DFT results

## Ni3P in I-4, no. 82
vdW-DF-cx results
near-Fermi-level density of states (DOS, window half-width ≈ 0.4 eV): 0.645 states/eV per atom

## NaCl-type LaS
DFT-PBEsol results
mean atomic volume: 24.5 Å3/atom
experiment: volume 24.24 Å³/atom (diffraction)

## β-Sn3N4
PET-OMat-S (machine-learned potential) results
softest optical mode frequency at q = 0 (negative if unstable): -150.0 1/cm

## AlB3N2P2 in P3m1, no. 156
PET-OMat-S (machine-learned potential) results
mean atomic volume: 10.1 Å3/atom